First-principles data

tetragonal Ba₂CoSi₂O₇ by r2SCAN+U (remark: without LO-TO splitting) -> highest zone-center phonon 986 cm⁻¹
As₂S₃O₁₂ (space group P2₁/c, #14) by r2SCAN+rVV10 (remark: without LO-TO splitting) -> highest zone-center phonon 1388 cm⁻¹
Ho₂OSeF₂ (space group P6₃/m, #176) by DFT (r2SCAN) (remark: without LO-TO splitting) -> highest zone-center phonon 555 cm⁻¹
Cu₂SiSe₃ (space group Cc, #9) by DFT (r2SCAN) (remark: without LO-TO splitting) -> highest zone-center phonon 429 cm⁻¹
ScTaSbO₆ (space group P4₂nm, #102) by DFT (r2SCAN) (remark: has imaginary modes; without LO-TO splitting) -> highest zone-center phonon 766 cm⁻¹
NbVS₄ (space group Cmm2, #35) by r2SCAN+rVV10 (remark: has imaginary modes; without LO-TO splitting) -> highest zone-center phonon 406 cm⁻¹
Rb₃Sn₂(SO₄)₂Cl₃ (space group C2/m, #12) by DFT (r2SCAN) (remark: without LO-TO splitting) -> highest zone-center phonon 1241 cm⁻¹
Cu₂Al₂TeS₃ (space group C2, #5) by DFT (r2SCAN) (remark: without LO-TO splitting) -> highest zone-center phonon 426 cm⁻¹
ScAu4 (space group I4/m) by DFT (r2SCAN) (remark: without LO-TO splitting) -> highest zone-center phonon 213 cm⁻¹
wurtzite LiI by r2SCAN+rVV10 (remark: without LO-TO splitting) -> highest zone-center phonon 315 cm⁻¹; vs observed: LiI (Fm-3m): highest zone-centre phonon 144 cm⁻¹ (film, far-infrared transmission)
Ti₂V₂O₇ (space group C2/m, #12) by r2SCAN+U (remark: has imaginary modes; without LO-TO splitting) -> highest zone-center phonon 913 cm⁻¹
BaGa₂As₂ (space group P2₁/c, #14) by r2SCAN+rVV10 (remark: without LO-TO splitting) -> highest zone-center phonon 257 cm⁻¹
ordered Mg₀.₅Zn₀.₅O (space group I4̄2d, #122) by DFT (r2SCAN) (remark: without LO-TO splitting) -> highest zone-center phonon 553 cm⁻¹
Rb₂Ti₄O₉ (space group C2/m, #12) by DFT (r2SCAN) (remark: without LO-TO splitting) -> highest zone-center phonon 914 cm⁻¹
Na₂CeCdO₄ (space group P2/m, #10) by DFT (r2SCAN) (remark: without LO-TO splitting) -> highest zone-center phonon 518 cm⁻¹
PbPdO2 (space group Imma) by DFT (r2SCAN) (remark: without LO-TO splitting) -> highest zone-center phonon 553 cm⁻¹